Simulation summary

M'-YTaO4 (P2/c) | DFT-r2SCAN | energy of formation -3.6 eV/atom; vs expt.: formation enthalpy -2067 kJ/mol (M' monoclinic, powder, 298 K, oxide melt solution calorimetry with literature oxide enthalpies)
MnNbCl₆ (P2/m) | r2SCAN+U+rVV10 | net moment 0.0 μB/atom